ordered CdS0.5Te0.5 (Pmn21, orthorhombic), at 1.5 GPa by r²SCAN → lowest ω_opt(Γ) (< 0 if imaginary) 30.39 cm⁻¹
NbAs (I41md), +2% biaxial strain in the (110) plane, other dimensions held by CHGNet 0.3.0 (machine-learned potential) (remark: without LO-TO splitting) → highest Γ-point phonon frequency 148 cm⁻¹; vs experiment: unstrained NbAs (non-centrosymmetric body-centred tetragonal (NbAs type), I41md): highest zone-centre phonon 268.2 cm⁻¹ (single crystal, 300 K, polarized micro-Raman)
ordered In0.5Al0.5S (Cc, monoclinic), with the lattice vectors of InAlSe2 by PBEsol → mean NN distance 2.445 angstrom, average distance from the S site to its 2 nearest neighbors 2.301 angstrom
LiCuSc2Te4 (I-42m) by HSE12 → second-order elastic constant C33 42.85 GPa, second-order elastic constant C44 10.92 GPa, ν (Hill average) 0.383, aggregate compressional wave velocity V_P 3.272 km s⁻¹, transverse wave speed c_T in a polycrystalline solid 1.424 km s⁻¹, θ_D from the mean sound velocity 150.7 K
As2W (C2/m, monoclinic), (010)-plane biaxial strain: +1.2% by PBEsol → atomic volume 16.9 A^3/atom
AgC4N3 (Ima2, orthorhombic) by PET-OMat-S+D3(BJ) (machine-learned potential) (remark: without LO-TO splitting) → highest Γ-point phonon frequency 2291 cm⁻¹
Sc2SnTe (R3m, rhombohedral) by revTPSS → formation energy -0.87 eV atom⁻¹
CaCuAs (P63/mmc) by PET-OMAD-S (machine-learned potential) → formation energy -0.82 eV atom⁻¹
YAgGa (P63/mmc) by r²SCAN → atomic volume 21.1 A^3/atom
GaAl2BN4 (R3m) by PET-OMat-S (machine-learned potential) → formation energy -0.92 eV atom⁻¹
Al4LaSc5 (P4/mmm, tetragonal) by mBEEF → average DOS within approximately ±0.2 eV of the Fermi level 0.514 states/eV per atom
Ba4CuO6Pd (C2/m, monoclinic) by PET-OMat-S (machine-learned potential) → lowest ω_opt(Γ) (< 0 if imaginary) 78.51 cm⁻¹
CsCl-type CaO by rigid-ion Morse (force field) → atomic volume 12.0 A^3/atom; vs experiment: CaO (Fm-3m): volume 13.94 Å³/atom (298 K, diffraction)
CHf2Te (R-3m, rhombohedral) by r²SCAN → atomic volume 17.8 A^3/atom
B2CoIr2Sc (Cccm, orthorhombic) by PBEsol → theoretical electronic band gap 0.00 eV
ordered Nb2Mo0.5W0.5CN2 (Cm, monoclinic) by HSE06 → atomic volume 10.6 A^3/atom